Within vdW-DF3-opt2, CH4 (space group I-43m) (at 1 GPa) (remark: without LO-TO splitting) is found to have a highest Γ-point phonon frequency of 3093 cm^-1.
Within GFN1-xTB (tight binding), lead diselenide (PbSe2) (space group I4/mcm, No. 140) (+1.5% biaxial strain in the (001) plane) is found to have an average volume per atom of 23.6 Å3/atom.
Hf1 In1 Sc2 (space group P4/mmm, No. 123) was studied in MACE-MPA-0 (machine-learned potential), where its average volume per atom equals 22.8 Å3/atom.
Zr2NiAg (space group Fm-3m) was studied in LDA, where its ΔE_f equals -0.12 eV atom⁻¹.
Within HSE06, Au1 Cd1 Cu1 Ge1 S3 Te1 (space group P1, No. 1) (at 2 GPa) (remark: doubtful: two programs disagree under PBEsol) is found to have a b of 5.711 Å.
Ge1 Pb3 S3 Se1 (space group Pmmm, No. 47) (on the lattice of SnPb3S3Se) was studied in GGA-PBEsol, where its lowest q = 0 optical phonon frequency ν_opt (minus sign if imaginary) equals -141.2 cm^-1.
Within GGA-PBEsol, potassium azide (KN3) (space group R-3m, No. 166) (+6.75% shear strain between [1-100] and [11-20]) is found to have a lowest q = 0 optical phonon frequency ν_opt (minus sign if imaginary) of 124.5 cm^-1, a mean electronic dielectric constant ε_∞ of 2.229 and an isotropically averaged refractive index n(λ → ∞) of 1.493. Measurements on unstrained KN3 (I4/mcm) find an electronic permittivity of 2.3.
Within HSE06, Mo3 Nb4 Ti2 (space group P-3m1, No. 164) is found to have a density of electronic states g(E) within roughly 0.2 eV on either side of the Fermi level of 0.991 states/eV per atom.
Within HSE06, Mg4GeS5 (space group I4) is found to have a m_e* of 0.17 m_e.
Within rSCAN, N1 Ti1 V2 (space group P4/nmm, No. 129) (remark: doubtful: it includes the strain energy of another functional's geometry) is found to have a ΔE_f of -1.03 eV atom⁻¹.
Within LAK, BaSnSeTe (space group Pmm2) (remark: doubtful: it includes the strain energy of another functional's geometry) is found to have a ΔE_f of -1.16 eV atom⁻¹.
TiV2Co6Sn3 (space group Immm) (at 4 GPa) was studied in GGA-PBEsol, where its average volume per atom equals 13.0 Å3/atom.
Within evGW0@r2SCAN, potassium hexafluoroosmate(V) (KOsF6) (space group R-3, No. 148) is found to have a calculated band-gap energy of 6.48 eV.
Cl6 S1 Tl2 (space group Fm-3m, No. 225) (on the lattice of Cs2SCl6) was studied in GGA-PBEsol (remark: without LO-TO splitting), where its highest Γ-point phonon frequency equals 333 cm^-1.
CuAl2-type Ta2Ni (-2% biaxial strain in the (100) plane) was studied in HSE06, where its average volume per atom equals 15.1 Å3/atom. When unstrained Ta2Ni (I4/mcm) is measured, the volume is 15.69 Å³/atom (diffraction).
Cu1 Ni2 Ru1 (space group P-6m2, No. 187) was studied in GGA-PBEsol, where its density of electronic states g(E) within roughly 0.2 eV on either side of the Fermi level equals 1.061 states/eV per atom, its average Fermi velocity equals 3.221 10⁵ m/s, its polycrystalline shear modulus in the Voigt-Reuss-Hill approximation equals 92.61 GPa, its modulus of elasticity (Hill average) equals 245.2 GPa, its elastic tensor component C11 equals 375.2 GPa and its elastic tensor component C12 equals 176.3 GPa.
Within TM, scandium(III) sulfide (Sc2S3) (space group C2/m, No. 12) is found to have an average volume per atom of 20.9 Å3/atom.
Mg3CdO4 (space group Imm2) was studied in MACE-MPA-0 (machine-learned potential), where its B_0 equals 107 GPa.
Bi2 O7 Sr2 (space group Imma, No. 74) (+0.5% biaxial strain in the (010) plane) was studied in r2SCAN+D4, where its average volume per atom equals 15.1 Å3/atom.
SrSn3Se4 (space group Cmmm) was studied in GGA-PBEsol, where its average volume per atom equals 27.4 Å3/atom.
Ag2 Hf1 Rb2 S4 (space group C222, No. 21) was studied in HISS+SOC, where its calculated min. direct gap equals 3.869 eV and its directionally averaged hole effective mass (harmonic mean) equals 0.813 m_e.
Al3 Nb2 Pt1 (space group P3m1, No. 156) was studied in r²SCAN, where its lowest q = 0 optical phonon frequency ν_opt (minus sign if imaginary) equals -53.98 cm^-1.
TaAs2 (space group P-1) was studied in PET-OMAD-S (machine-learned potential), where its B_0 equals 135 GPa.
Within SevenNet-l3i5 (machine-learned potential), Ba2 In3 Mg1 (space group Cm, No. 8) (-1.5% biaxial strain in the (001) plane) is found to have an E(ε) − E(0) of 2.374 meV/atom and a direction-averaged in-plane stress σ_ip (positive for tension) of -0.759 GPa.
Within MACE-MPA-0 (machine-learned potential), C4 Si3 Ta1 (space group P3m1, No. 156) is found to have an elastic tensor component C44 of 78.17 GPa, a polycrystalline Poisson's ratio ν (Hill average) of 0.276, a longitudinal wave velocity of the polycrystalline aggregate of 7.753 km s⁻¹, a transverse wave speed c_T in a polycrystalline solid of 4.314 km s⁻¹ and a Θ_D (elastic) of 633.3 K.
Ag1 Cl6 Na2 Y1 (space group R3, No. 146) (on the lattice of KNa2YCl6) was studied in r²SCAN (remark: without LO-TO splitting), where its highest Γ-point phonon frequency equals 255 cm^-1.
Within HSE06, MgHgZn2Se4 (space group I-42m) is found to have a ΔE_f of -0.86 eV atom⁻¹.
Within PET-MAD-S 1.6 (machine-learned potential), A15 V3Ir (space group Pm-3n) is found to have an average volume per atom of 13.4 Å3/atom. In the lab, V3Ir (Pm-3n) shows a volume of 13.70 Å³/atom (diffraction).
Au2HgGeTe4 (space group I-42m) was studied in PET-MAD-S 1.6 (machine-learned potential), where its ΔE_f equals -0.06 eV atom⁻¹.
Mg4 Ni1 Rh1 (space group P2/m, No. 10) was studied in r²SCAN, where its density of electronic states g(E) within roughly 0.4 eV on either side of the Fermi level equals 0.369 states/eV per atom, its highest phonon frequency at q = 0 for the cell used in the calculation equals 333.0 cm^-1 and its energy relative to the composition-weighted average of Mg2Rh and Mg2Ni in their I4/mmm forms equals -3.404 meV/atom.
Within r2SCAN+D3(BJ)-ATM+SOC, H4 K1 Rb2 Tl1 (space group Cmmm, No. 65) is found to have a directionally averaged hole effective mass (harmonic mean) of 1.074 m_e.
Within rVV10, MoBr6 (space group R-3) (at 8 GPa) is found to have an average volume per atom of 23.7 Å3/atom.